Crystal  Symmetry  System  Method  Result  experimental value
SrCaMg2Ag4  Pmm2  -  r2SCAN  cell length a 4.752 Å; b-axis length 7.129 Å; c-axis lattice parameter 5.773 Å; density ρ 5.160 g cm⁻³; average nearest-neighbor distance 2.906 Å; shortest Ca–X distance (X in the first shell) 3.151 Å  -
Ag$_{2}$CeK$_{2}$S$_{4}$  C2/m  -4.5% strain applied along the [001] axis  r2SCAN  cell length a 15.02 Å; b-axis length 4.171 Å; c-axis lattice parameter 7.304 Å; density ρ 4.328 g cm⁻³; average nearest-neighbor distance 2.690 Å; shortest Ce–X distance (X in the first shell) 2.771 Å  -
In4Sn4Bi3Sb  P-43m  -  r2SCAN  cell length a 7.368 Å; density ρ 6.986 g cm⁻³; average nearest-neighbor distance 3.168 Å; shortest Bi–X distance (X in the first shell) 3.214 Å; first-shell Bi bond distance (max.) 3.214 Å  -
SnCdCs$_{2}$TeSe$_{3}$  Cm  -  HSE06  cell length a 7.306 Å; b-axis length 12.90 Å; c-axis lattice parameter 7.171 Å; density ρ 4.917 g cm⁻³; average nearest-neighbor distance 2.876 Å  -
PdV$_{2}$Si$_{2}$  P4/mbm  biaxially strained by -1.5% in the (001) plane  r2SCAN  cell length a 6.163 Å; c-axis lattice parameter 3.471 Å; density ρ 6.662 g cm⁻³; average nearest-neighbor distance 2.386 Å; shortest Pd–X distance (X in the first shell) 2.411 Å; first-shell Pd bond distance (max.) 2.411 Å  -
BiAg$_{2}$LaS$_{4}$  P2/m  -  r2SCAN  cell length a 6.641 Å; b-axis length 4.135 Å; c-axis lattice parameter 7.186 Å; density ρ 6.293 g cm⁻³; average nearest-neighbor distance 2.807 Å; β angle of the conventional unit cell 112.3 deg  -
Gd2Pd6In  P-3m1  +1.5% uniaxial strain along [0001]  PBEsol  cell length a 5.634 Å; c-axis lattice parameter 6.093 Å; density ρ 10.59 g cm⁻³; average nearest-neighbor distance 2.679 Å; shortest Gd–X distance (X in the first shell) 2.929 Å; first-shell Gd bond distance (max.) 3.515 Å  -
C18H10Cl2O2S2  P-1  at 1.5 GPa  r2SCAN+D3(BJ)  cell length a 3.666 Å; b-axis length 8.536 Å; c-axis lattice parameter 11.02 Å; density ρ 1.904 g cm⁻³; average nearest-neighbor distance 1.264 Å; shortest C–X distance (X in the first shell) 1.078 Å  C18H10Cl2O2S2 (P-1): a = 3.861, b = 8.825, c = 11.232 Å (single crystal, 130 K, single-crystal X-ray diffraction, on the paper's own axes)
Al$_{2}$Ag$_{2}$Co  Imm2  -  r2SCAN  cell length a 2.912 Å; b-axis length 3.473 Å; c-axis lattice parameter 14.65 Å; density ρ 7.367 g cm⁻³; average nearest-neighbor distance 2.507 Å  -
In$_{3}$MgSr$_{2}$  Cm  -  r2SCAN  cell length a 11.84 Å; b-axis length 5.046 Å; c-axis lattice parameter 8.193 Å; density ρ 5.004 g cm⁻³; average nearest-neighbor distance 3.123 Å; β angle of the conventional unit cell 132.5 deg  -
Cd3ZnS4  R-3m  at 8 GPa  r2SCAN  cell length a 3.685 Å; c-axis lattice parameter 36.43 Å; density ρ 6.173 g cm⁻³; average nearest-neighbor distance 2.595 Å; shortest Zn–X distance (X in the first shell) 2.515 Å; first-shell Zn bond distance (max.) 2.515 Å  -
ZnMgSrSi$_{2}$  P4$_{2}$/mmc  -  PBEsol  cell length a 4.336 Å; c-axis lattice parameter 10.79 Å; density ρ 3.824 g cm⁻³; average nearest-neighbor distance 2.676 Å  -
HgNa  Cmcm  at 4 GPa  PBEsol  cell length a 6.350 Å; b-axis length 10.71 Å; c-axis lattice parameter 5.012 Å; density ρ 8.717 g cm⁻³; average nearest-neighbor distance 3.065 Å; shortest Na–X distance (X in the first shell) 3.070 Å  HgNa (Cmcm): a = 7.19, b = 10.79, c = 5.21 Å (diffraction, on the paper's own axes)
PtCo$_{2}$SiGe  Amm2  at 4 GPa  PBEsol  cell length a 5.080 Å; b-axis length 3.425 Å; c-axis lattice parameter 7.780 Å; density ρ 10.15 g cm⁻³; average nearest-neighbor distance 2.351 Å; shortest Co–X distance (X in the first shell) 2.294 Å  -
Mg2CdZnS4  Cm  at 1.5 GPa  r2SCAN  cell length a 6.873 Å; b-axis length 11.88 Å; c-axis lattice parameter 13.10 Å; density ρ 3.354 g cm⁻³; average nearest-neighbor distance 2.384 Å; shortest Mg–X distance (X in the first shell) 2.408 Å  -
Hg$_{3}$Mg$_{3}$Se$_{4}$Te$_{2}$  P3m1  at 2 GPa  r2SCAN  cell length a 4.349 Å; c-axis lattice parameter 21.14 Å; density ρ 5.974 g cm⁻³; average nearest-neighbor distance 2.614 Å; shortest Mg–X distance (X in the first shell) 2.539 Å; first-shell Mg bond distance (max.) 2.762 Å  -
gray As  R-3m  -  r2SCAN+D3(BJ)  cell length a 3.754 Å; density ρ 5.742 g cm⁻³; average nearest-neighbor distance 2.513 Å; shortest As–X distance (X in the first shell) 2.513 Å; first-shell As bond distance (max.) 2.513 Å  a = 3.76, c = 10.547 Å (299 K, diffraction), density = 5.7 g/cm³ (trigonal, native mineral)
In$_{2}$Au$_{2}$Sb  P$\bar{3}$m1  biaxially strained by +1% in the (0001) plane  r2SCAN  cell length a 4.505 Å; c-axis lattice parameter 6.888 Å; density ρ 10.23 g cm⁻³; average nearest-neighbor distance 2.820 Å; shortest Au–X distance (X in the first shell) 2.776 Å  -
NiVSrAs$_{2}$  I$\bar{4}$m2  -  PBEsol  cell length a 3.941 Å; c-axis lattice parameter 12.21 Å; density ρ 6.075 g cm⁻³; average nearest-neighbor distance 2.567 Å  -
Sn3Ge4SeTe6  C2/m  -  r2SCAN  cell length a 13.84 Å; b-axis length 6.112 Å; c-axis lattice parameter 9.623 Å; density ρ 6.146 g cm⁻³; average nearest-neighbor distance 2.893 Å; β angle of the conventional unit cell 98.09 deg  -
silver zinc tin sulfide  I$\bar{4}$2m  at 1.5 GPa  HSE06  cell length a 5.460 Å; c-axis lattice parameter 12.14 Å; density ρ 4.844 g cm⁻³; average nearest-neighbor distance 2.405 Å; shortest Sn–X distance (X in the first shell) 2.403 Å; first-shell Sn bond distance (max.) 2.403 Å  Ag2ZnSnS4 (pirquitasite, I-4) at ambient pressure: density = 4.822 g/cm³ (X-ray density, natural mineral); Ag2ZnSnS4 (pirquitasite, stannite type, I-42m) at ambient pressure: a = 5.786, c = 10.829 Å
WNb$_{2}$HfO$_{10}$  P4  at 10 GPa  HSE06  cell length a 6.633 Å; c-axis lattice parameter 3.898 Å; density ρ 6.856 g cm⁻³; average nearest-neighbor distance 1.825 Å; mean Nb-site bond distance (CN = 4) 1.833 Å  -
Ba3Y4O9  R3  +2.4% biaxial strain in the (0001) plane  PBEsol  cell length a 6.192 Å; c-axis lattice parameter 24.95 Å; density ρ 5.481 g cm⁻³; average nearest-neighbor distance 2.321 Å; shortest Y–X distance (X in the first shell) 2.215 Å; first-shell Y bond distance (max.) 2.441 Å  unstrained Ba3Y4O9 (R3): a = 6.11, c = 25.187 Å (293 K, X-ray and neutron powder diffraction)
K2Au2ZrTe4  C222  -  HSE06  cell length a 6.149 Å; b-axis length 15.09 Å; c-axis lattice parameter 6.383 Å; density ρ 6.021 g cm⁻³; average nearest-neighbor distance 2.984 Å  -
IrV$_{5}$  Cmmm  at 6 GPa  r2SCAN  cell length a 4.266 Å; b-axis length 12.43 Å; c-axis lattice parameter 2.934 Å; density ρ 9.538 g cm⁻³; average nearest-neighbor distance 2.522 Å; shortest Ir–X distance (X in the first shell) 2.582 Å  -
Zn$_{4}$P$_{2}$BrCl  I$\bar{4}$  -  r2SCAN  cell length a 5.623 Å; c-axis lattice parameter 11.48 Å; density ρ 4.015 g cm⁻³; average nearest-neighbor distance 2.369 Å  -
Zn$_{4}$Cd$_{4}$Se$_{7}$Te  P3m1  -  HSE06  cell length a 4.208 Å; c-axis lattice parameter 27.88 Å; density ρ 5.405 g cm⁻³; average nearest-neighbor distance 2.546 Å; shortest Zn–X distance (X in the first shell) 2.466 Å; first-shell Zn bond distance (max.) 2.541 Å  -
C$_{5}$H$_{6}$N$_{2}$O$_{5}$  P$\bar{1}$  biaxially strained by -1.2% in the (001) plane  r2SCAN+D3(BJ)  cell length a 5.727 Å; b-axis length 6.544 Å; c-axis lattice parameter 9.513 Å; density ρ 1.819 g cm⁻³; average nearest-neighbor distance 1.112 Å; shortest C–X distance (X in the first shell) 1.078 Å  C5H6N2O5 (P-1): a = 5.899, b = 6.929, c = 9.592 Å (single crystal, 298 K, single-crystal X-ray diffraction, on the paper's own axes)
Rh$_{4}$Ir  I4/m  -  r2SCAN  cell length a 6.022 Å; c-axis lattice parameter 3.806 Å; density ρ 14.53 g cm⁻³; average nearest-neighbor distance 2.681 Å  -
Sn$_{3}$Cu$_{7}$Ni$_{2}$  P3m1  at 20 GPa  r2SCAN  cell length a 4.102 Å; c-axis lattice parameter 10.10 Å; density ρ 10.36 g cm⁻³; average nearest-neighbor distance 2.493 Å; shortest Sn–X distance (X in the first shell) 2.478 Å; first-shell Sn bond distance (max.) 2.964 Å  -
Cu3SbTe4  I-42m  +1% biaxial strain in the (001) plane  r2SCAN  cell length a 6.138 Å; c-axis lattice parameter 11.94 Å; density ρ 6.077 g cm⁻³; average nearest-neighbor distance 2.603 Å; shortest Sb–X distance (X in the first shell) 2.849 Å; first-shell Sb bond distance (max.) 2.849 Å  -
ordered HgS$_{0.5}$Se$_{0.5}$  P3m1  -  r2SCAN  cell length a 4.286 Å; c-axis lattice parameter 7.021 Å; density ρ 7.616 g cm⁻³; average nearest-neighbor distance 2.600 Å  -